DFT results

PET-OMat-S (machine-learned potential) gives Cu3Te2 in P4mm, #99 an average volume per atom of 19.8 Å³/atom.
r2SCAN predicts that Al2As2Ga2PSb in Cm, #8 ((2,2) superlattice) has an average volume per atom of 23.8 Å³/atom.
MACE-MPA-0 (machine-learned potential) predicts that Ni7Sn4 in P-6m2 has an average volume per atom of 14.8 Å³/atom.
MACE-MPA-0 (machine-learned potential) predicts that K2La2BiSb in Pmm2 (2 + 2 superlattice) has an average volume per atom of 36.4 Å³/atom.
PBEsol gives C15 ZrFe2 in Fd-3m an average volume per atom of 13.8 Å³/atom. Experiment gives it a volume of 14.83 Å³/atom (diffraction).
LDA gives MoSe2Te2W in P3m1, #156 an average volume per atom of 21.4 Å³/atom.
PBE gives NiPdSTe in P3m1, #156 an average volume per atom of 17.8 Å³/atom.
SevenNet-0 (machine-learned potential) gives yttrium oxychloride in P4/nmm, #129 an average volume per atom of 17.4 Å³/atom. As measured, it has a volume of 16.75 Å³/atom (diffraction).
PET-OMAD-S (machine-learned potential) predicts that AgCu2Sn in P3m1, #156 has an average volume per atom of 16.3 Å³/atom.
PET-MAD-S 1.6 (machine-learned potential) predicts that AlGaP2 in P-4m2, #115 has an average volume per atom of 20.4 Å³/atom.
PBE gives ClFZr in P63/mmc, #194 an average volume per atom of 23.3 Å³/atom.
rSCAN gives BiF2LaTe2 in P3m1, #156 ((1,1) superlattice) an average volume per atom of 27.5 Å³/atom.
PET-OMAD-S (machine-learned potential) gives NaLiAs2Se4 in Cm (2 + 2 superlattice) an average volume per atom of 22.4 Å³/atom.
MACE-MPA-0 (machine-learned potential) gives hafnium silicate in I41md, #109 an average volume per atom of 10.3 Å³/atom. As measured, HfSiO4 (I41/amd) has a volume of 10.73 Å³/atom (diffraction).
PBE gives As2Ba2I2PbSn in Pmm2, #25 ((1,1) superlattice) an average volume per atom of 51.1 Å³/atom.
r2SCAN gives AlGaHf4Pt2 in Pmmm, #47 ((2,2) superlattice) an average volume per atom of 17.9 Å³/atom.